{"formula": "Mg5TeSe4", "sg": "Immm", "xc": "vdW-DF-cx", "calculated minimum direct band gap [eV]": 1.135}
{"formula": "Sb2S7", "sg": "P-1", "case": "-3% biaxial strain in the (001) plane, other dimensions held", "xc": "LAK", "calculated minimum direct band gap [eV]": 1.561}
{"formula": "triclinic C3H7SbO2", "sg": "P-1, No. 2", "xc": "DD-PBE0", "calculated minimum direct band gap [eV]": 6.454}
{"formula": "orthorhombic Y3Sc2GaN6", "sg": "Pmm2, No. 25", "case": "in the Y3Sc2InN6 lattice", "xc": "hybrid DFT (HSE06)", "calculated minimum direct band gap [eV]": 1.419}
{"formula": "Sc2O3", "sg": "Pbcn", "xc": "hybrid DFT (HSE06)", "calculated minimum direct band gap [eV]": 5.476, "relative energy E_rel (reference: Pbca structure) [meV per atom]": 16.75, "expt.": "Sc2O3 (bixbyite, Ia-3): band gap 6.3 eV"}
{"formula": "tetragonal Cd2OTe", "sg": "I-42d, No. 122", "case": "(100) plane strained biaxially by +1.5%", "xc": "hybrid DFT (HSE06)", "calculated minimum direct band gap [eV]": 0.596}
{"formula": "rhombohedral Na4ZnSb2", "sg": "R-3m, No. 166", "xc": "HSE12", "calculated minimum direct band gap [eV]": 1.703}
{"formula": "Bi4SSe3Te2", "sg": "R3m", "xc": "HSE06+D3(BJ)", "calculated minimum direct band gap [eV]": 1.086}
{"formula": "orthorhombic CH2ClI", "sg": "Pna2_1, No. 33", "case": "(001) plane strained biaxially by +1%", "xc": "MS0", "calculated minimum direct band gap [eV]": 4.125}
{"formula": "tetragonal Cs2InH4F", "sg": "P4/mmm, No. 123", "xc": "DFT (r2SCAN)", "calculated minimum direct band gap [eV]": 1.911}
{"formula": "Ca2VO4", "sg": "Pbam", "case": "spins alternating (010) planes", "xc": "BLYP", "calculated minimum direct band gap [eV]": 0.666}
{"formula": "orthorhombic Y2TaN3O", "sg": "Immm, No. 71", "case": "10 GPa", "xc": "N12-SX", "calculated minimum direct band gap [eV]": 1.237}
{"formula": "Sr3Bi2Se4Te2", "sg": "R-3m", "xc": "HSE06+D3(BJ)", "calculated minimum direct band gap [eV]": 1.073, "harmonic mean of the directional hole effective masses [mₑ]": 0.541, "shear modulus (VRH average) [GPa]": 28.65, "VRH-averaged elastic modulus E [GPa]": 71.10, "C11 [GPa]": 87.97, "C12 [GPa]": 22.53}
{"formula": "LaTaN2O", "sg": "Fmmm", "case": "+1.5% uniaxial strain along [100]", "xc": "HSE03", "calculated minimum direct band gap [eV]": 1.426, "expt.": "unstrained LaTaN2O (alloy, Imma): band gap 2.0 eV (optical measurement)"}
{"formula": "Sc2AlGaN4", "sg": "Pm", "xc": "hybrid DFT (HSE06)", "calculated minimum direct band gap [eV]": 3.835}
{"formula": "trigonal Lu2CN2O2", "sg": "P-3m1, No. 164", "xc": "SCAN0", "calculated minimum direct band gap [eV]": 6.019}
{"formula": "triclinic C16H22Br6F2N2Sn", "sg": "P-1, No. 2", "xc": "HSE06+D3(BJ)", "calculated minimum direct band gap [eV]": 3.317, "expt.": "optical gap 2.58 eV"}
{"formula": "monoclinic Rb2CaMn2Te4", "sg": "C2/m, No. 12", "xc": "hybrid DFT (HSE06)", "calculated minimum direct band gap [eV]": 2.867, "maximum local spin moment [μB]": 4.428}
{"formula": "triclinic C6H14N4O4S2", "sg": "P-1, No. 2", "xc": "evGW0@r2SCAN", "calculated minimum direct band gap [eV]": 6.223}
{"formula": "monoclinic Hf3SSe3Te2", "sg": "Cm, No. 8", "case": "(100) plane strained biaxially by +1.6%", "xc": "MGGAC", "calculated minimum direct band gap [eV]": 0.852}
{"formula": "inverse spinel magnesium ferrite", "sg": "Imma, No. 74", "xc": "hybrid DFT (HSE06)", "calculated minimum direct band gap [eV]": 2.718, "shear modulus (VRH average) [GPa]": 86.14, "VRH-averaged elastic modulus E [GPa]": 224.0, "maximum local spin moment [μB]": 4.111, "ν (Hill average)": 0.300, "longitudinal sound velocity vl (polycrystalline) [km/s]": 8.147, "expt.": "MgFe2O4 (alloy, Fd-3m): shear modulus 80.1 GPa (ultrasonics at 300 MPa); MgFe2O4 (spinel, Fd-3m): ordered moment 3.89 μB (for Fe, Fe3+ on tetrahedral A site, 14 mol% Mg on A sites, neutron diffraction)"}
{"formula": "orthorhombic CH3Cl3Sn", "sg": "Pnma, No. 62", "case": "under +2.4% shear between [001] and [010]", "xc": "HSE06+D3(BJ)", "calculated minimum direct band gap [eV]": 5.115, "harmonic mean of the directional hole effective masses [mₑ]": 1.346}
{"formula": "triclinic C9H7P3", "sg": "P-1, No. 2", "case": "(001) plane strained biaxially by +2%", "xc": "DD-RSH-CAM", "calculated minimum direct band gap [eV]": 2.799}
{"formula": "monoclinic InSeO3Cl", "sg": "P2_1/m, No. 11", "xc": "hybrid DFT (HSE06)", "calculated minimum direct band gap [eV]": 4.428}
{"formula": "tetragonal CdInAlSe4", "sg": "I-4, No. 82", "xc": "LAK", "calculated minimum direct band gap [eV]": 2.282}
{"formula": "monoclinic La2Si2O7 (lanthanum pyrosilicate)", "sg": "C2/m, No. 12", "xc": "evGW0@r2SCAN", "calculated minimum direct band gap [eV]": 7.575}
{"formula": "tetragonal PtS (platinum monosulfide)", "sg": "P4_2/m, No. 84", "case": "(100) plane strained biaxially by +1%", "xc": "CAM-B3LYP", "calculated minimum direct band gap [eV]": 4.149, "expt.": "unstrained PtS (P42/mmc): band gap 0.64 eV (thermal gap)"}
{"formula": "Bi2O3", "sg": "P-421c", "xc": "mTASK", "calculated minimum direct band gap [eV]": 2.881, "expt.": "band gap 2.58 eV (β, tetragonal)"}
{"formula": "triclinic Hf2ZrSnS8", "sg": "P1, No. 1", "case": "0.5 GPa", "xc": "GW (G0W0@r2SCAN)", "calculated minimum direct band gap [eV]": 1.728}
{"formula": "triclinic C6H11NO2", "sg": "P-1, No. 2", "case": "under uniaxial strain of +1.5% in the [010] direction, other dimensions fixed", "xc": "HSE06+D3(BJ)", "remark": "doubtful: a label or description may not fit the structure that was computed", "calculated minimum direct band gap [eV]": 6.604, "harmonic mean of the directional hole effective masses [mₑ]": 3.779}
{"formula": "IrBiS", "sg": "P213", "case": "-1.2% uniaxial strain along [001]", "xc": "DD-r2SCANH", "calculated minimum direct band gap [eV]": 1.578}
{"formula": "trigonal SiBi4Se7", "sg": "P-3m1, No. 164", "case": "-4.5% biaxial strain in (0001), no Poisson relaxation", "xc": "vdW-DF-C09", "calculated minimum direct band gap [eV]": 0.359}